Within MACE-MPA-0 (machine-learned potential), Au6Ag5 (No. 71) is found to have a volume of 19.0 Å³/atom.
LuGaB2O6 (No. 148) (ε_biax = -1.5% in the (0001) plane) was studied in DFT-PBEsol, where its volume equals 9.7 Å³/atom.
Within DFT-PBEsol, Cu2BiAlSe4 (No. 121) is found to have a volume of 24.0 Å³/atom.
Within SevenNet-l3i5 (machine-learned potential), Mo6C5 (No. 12) is found to have a volume of 11.3 Å³/atom.
Within DFT-PBEsol, Pb5Ge4Si7 (Pm) is found to have a volume of 25.6 Å³/atom.
Within EAM (force field), Co7Ni2Cu (No. 156) (uniaxial strain ∥ [0001]: -3.6%) is found to have a volume of 11.0 Å³/atom.
Experiment gives unstrained SnO2 (P42/mnm) a volume of 11.91 Å³/atom (diffraction). rutile tin dioxide (No. 136) (ε_biax = -0.75% in the (100) plane) was studied in DFT (r2SCAN), where its volume equals 12.1 Å³/atom.
Within r2SCAN+D3(BJ), HfSnSe2Te2 (No. 156) (under 1.5 GPa pressure) is found to have a volume of 27.4 Å³/atom.